Calculated properties

compound & symmetry & theory & result & measured \\
\hline
NbWMoCr & F$\bar{4}$3m, No. 216 & r2SCAN meta-GGA & m(W) -0.03 μB; m(Cr) 0.12 μB & - \\
Ba3CdIrO6 & R-3c & r2SCAN meta-GGA & m(Ir) 0.46 μB & - \\
ordered Na$_{1.5}$Li$_{0.5}$PuSe$_{3}$ & C2/m, No. 12 & r²SCAN+rVV10 & m(Pu) 4.18 μB & - \\
C$_{20}$H$_{40}$Cl$_{2}$CoN$_{8}$O$_{6}$ & P$\bar{1}$, No. 2 & r²SCAN+rVV10 & m(Co) 2.60 μB & - \\
CaCr2O4 & Fd-3m & r²SCAN+U & m(Cr) 2.50 μB & CaCr2O4 (Pnma): ordered moment 2.88 μB (for Cr, 1.5 K, neutron powder diffraction) \\
ordered PuBr$_{0.5}$Cl$_{2.5}$ & Pm, No. 6 & r²SCAN+U & m(Br) -0.03 μB & - \\
ordered Cu$_{2}$Br$_{0.5}$Cl$_{2.5}$ & Pmmn, No. 59 & r2SCAN meta-GGA & m(Br) 0.08 μB & - \\
FePd$_{6}$Pt$_{5}$ & Immm, No. 71 & r2SCAN meta-GGA & m(Fe) 3.59 μB & - \\
Fr$_{2}$AmB$_{2}$O$_{7}$ & C2/c, No. 15 & r2SCAN meta-GGA & m(Am) 2.72 μB & - \\
VFeSb & F$\bar{4}$3m, No. 216 & r2SCAN meta-GGA & m(V) 1.55 μB; m(Fe) -1.81 μB & - \\
Sr$_{3}$ReO$_{6}$ & P2$_{1}$/c, No. 14 & r2SCAN meta-GGA & m(Re) 0.43 μB & - \\
Sc3Zr3FeBi2 & P-62m & r2SCAN meta-GGA & m(Sc) -0.17 μB; m(Zr) -0.07 μB; m(Fe) 2.47 μB & - \\
CuPuZrS$_{4}$ & Imma, No. 74 & r2SCAN meta-GGA & m(Pu) 4.60 μB; m(Zr) 0.07 μB & - \\
MoCo$_{3}$Ni$_{4}$ & I4/mmm, No. 139 & r2SCAN meta-GGA & m(Mo) 0.06 μB; m(Ni) 0.53 μB & - \\
Ba$_{6}$AuIn$_{2}$ & P2$_{1}$/c, No. 14 & r2SCAN meta-GGA & m(In) 0.25 μB & - \\
MgTaTeO6 & P-31c & r2SCAN meta-GGA & m(Ta) 0.07 μB; m(Te) 0.13 μB; m(O) 0.09 μB & - \\
Pu$_{3}$BiH$_{3}$ & Pm$\bar{3}$n, No. 223 & r2SCAN meta-GGA & m(Pu) 4.55 μB; m(Bi) -0.17 μB; m(H) 0.04 μB & - \\
CrMo$_{2}$S$_{4}$ & C2/c, No. 15 & r2SCAN meta-GGA & m(Cr) 3.27 μB & - \\
SrIr$_{3}$Zn$_{2}$ & P6/mmm, No. 191 & r2SCAN meta-GGA & m(Ir) 0.30 μB & - \\
MnPtSi & P$\bar{6}$m2, No. 187 & r2SCAN meta-GGA & m(Mn) 3.90 μB; m(Pt) 0.05 μB; m(Si) -0.11 μB & - \\
CoPd$_{3}$ & P4/mmm, No. 123 & r2SCAN meta-GGA & m(Co) 2.28 μB & CoPd3 (alloy, Fm-3m): ordered moment 2 μB (for Co, neutron diffuse scattering) \\
NaCoNp2O8 & Cmmm & r2SCAN meta-GGA & m(Co) 2.84 μB; m(Np) 0.97 μB & - \\
Ti$_{3}$Pd$_{2}$In$_{2}$ & R$\bar{3}$m, No. 166 & r2SCAN meta-GGA & m(Pd) 0.06 μB & - \\
FePt$_{2}$Zn & Pmmm, No. 47 & r2SCAN meta-GGA & m(Fe) 3.38 μB; m(Pt) 0.27 μB & - \\
MnFeCl$_{4}$ & C2/m, No. 12 & r²SCAN+U+rVV10 & m(Mn) 4.49 μB; m(Fe) -3.63 μB & - \\
Na$_{3}$ScNp$_{2}$S$_{6}$ & C2/m, No. 12 & r2SCAN meta-GGA & m(Sc) 0.07 μB; m(Np) 3.61 μB & - \\
MnI$_{3}$ & C2/m, No. 12 & r²SCAN+U+rVV10 & m(Mn) 4.38 μB & - \\
TiNbCo$_{2}$ & P4/mmm, No. 123 & r2SCAN meta-GGA & m(Ti) -0.22 μB; m(Nb) 0.26 μB; m(Co) 1.57 μB & - \\
MnNi3Pt4 & Pmma & r2SCAN meta-GGA & m(Mn) 3.87 μB & - \\
CuMgSi$_{4}$O$_{10}$ & P4/ncc, No. 130 & r²SCAN+U & m(Cu) 0.74 μB & - \\
Na$_{3}$NpTi$_{2}$Te$_{6}$ & C2/m, No. 12 & r²SCAN+rVV10 & m(Np) 3.78 μB; m(Ti) 0.99 μB & - \\
GaTa4Te4S4 & F-43m & r²SCAN+rVV10 & m(Ta) 0.13 μB & - \\